1. rhombohedral ordered In₁.₅Ga₀.₅O₃ (R3, #146): r2SCAN+D3(BJ)-ATM volume per atom 11.8 Å3/atom
2. rhombohedral NiFe (R3̄m, #166): GGA-PBEsol volume per atom 10.8 Å3/atom; vs measured: NiFe (P4/mmm): volume 11.49 Å³/atom (diffraction)
3. trigonal YLiOTe (P3m1, #156): GGA-PBEsol volume per atom 20.8 Å3/atom
4. monoclinic B₆N₃AsP₂ (Cm, #8), +1% equibiaxial strain in (001): MACE-MPA-0 (machine-learned potential) volume per atom 9.4 Å3/atom
5. 4H-silicon carbide (P6₃mc, #186), -2.4% equibiaxial strain in (0001): Tersoff (force field) volume per atom 9.9 Å3/atom; vs measured: unstrained SiC (R3m): volume 10.33 Å³/atom (diffraction)
6. rhombohedral scandium aluminate (R32, #155): r²SCAN volume per atom 10.1 Å3/atom; vs measured: ScAlO3 (Pnma): volume 9.30 Å³/atom (293 K, diffraction)
7. monoclinic WMoSeTe₃ (Pm, #6), +1% equibiaxial strain in (001): PBE+D3(BJ) volume per atom 23.5 Å3/atom
8. monoclinic GaB₃PSb₂As (Pm, #6): r²SCAN volume per atom 17.4 Å3/atom
9. hexagonal CaCdZn₁₀ (P6/mmm, #191), uniaxial [112̄0] strain of +2.4%: MACE-MPA-0 (machine-learned potential) volume per atom 17.5 Å3/atom
10. rhombohedral TlScO₂ (R3̄m, #166): PET-OMat-S (machine-learned potential) volume per atom 15.0 Å3/atom
11. MgPbGe2N4 (Cm), at 2.5 GPa: GGA-PBE volume per atom 14.0 Å3/atom
12. ε-tantalum nitride (P6̄2m, #189), -3% equibiaxial strain in (0001): AM05 volume per atom 10.7 Å3/atom; vs measured: unstrained TaN (P-62m): volume 11.34 Å³/atom (diffraction)
13. trigonal GeSi₅C₅Sn (P3m1, #156), +2.4% equibiaxial strain in (0001): rev-vdW-DF2 volume per atom 13.6 Å3/atom
14. orthorhombic Sn₈S₂Se₃Te₃ (Pmm2, #25), -2% equibiaxial strain in (010): SevenNet-0 (machine-learned potential) volume per atom 29.3 Å3/atom
15. Ta2W2Mo (Fmm2), -1.6% uniaxial strain along [001]: EAM (force field) volume per atom 16.5 Å3/atom
16. rock-salt InN (Fm-3m): r²SCAN volume per atom 12.7 Å3/atom; vs measured: InN (P63mc): volume 15.39 Å³/atom (diffraction)
17. hexagonal NaZn₃Al (P6/mmm, #191): r²SCAN volume per atom 17.5 Å3/atom
18. monoclinic KAgH₂O₂ (Pm, #6): GGA-PBE volume per atom 14.4 Å3/atom
19. tetragonal InGa₂AlAs₄ (P4̄m2, #115), uniaxial [100] strain of -3.6%: GFN1-xTB (tight binding) volume per atom 23.5 Å3/atom
20. rhombohedral GdYNi₇ (R3̄m, #166): PBE+U volume per atom 14.2 Å3/atom
21. Zr2InC MAX phase (P63/mmc): GGA-PBEsol volume per atom 17.9 Å3/atom
22. cubic SrSnO3 (Pm-3m), +1% uniaxial strain along [001]: GGA-PBE volume per atom 14.0 Å3/atom; vs measured: unstrained SrSnO3 (Pnma): volume 13.13 Å³/atom (diffraction)
23. HfZrCrN3 (Imm2), at 4 GPa: GGA-PBEsol (remark: doubtful) volume per atom 10.5 Å3/atom
24. orthorhombic Zn₃O₂S (Imm2, #44), at 6 gigapascals: DFT-LDA volume per atom 12.9 Å3/atom